Calculated properties

formula  symmetry  case  functional  result  experiment
Ba2IrO4  I4/mmm  +1.5% uniaxial strain along [100]  MACE-MPA-0 (machine-learned potential)  lowest ω_opt(Γ) (< 0 if imaginary) 76.71 1/cm  -
IrRu3Si4  Pm, #6  -  DFT (LDA)  average volume per atom 13.3 Å^3/atom  -
CoPt  Pm-3m, #221  constrained to the CoTi lattice  PW91  electronic density of states near the Fermi level (within about 0.2 eV) 1.761 states/eV per atom; average band velocity magnitude at EF 2.268 10⁵ m/s; DOS spin polarization near EF -80.39 %; largest single-site spin moment (m_max) 1.867 μB  unstrained CoPt (P4/mmm): ordered moment = 1.7 μB (powder, for Co, neutron diffraction)
CuSi2Zr  P4/nmm, #129  (001) plane strained biaxially by -3%, remaining dimensions unchanged  LDA (VWN)  electronic density of states near the Fermi level (within about 0.2 eV) 0.395 states/eV per atom  -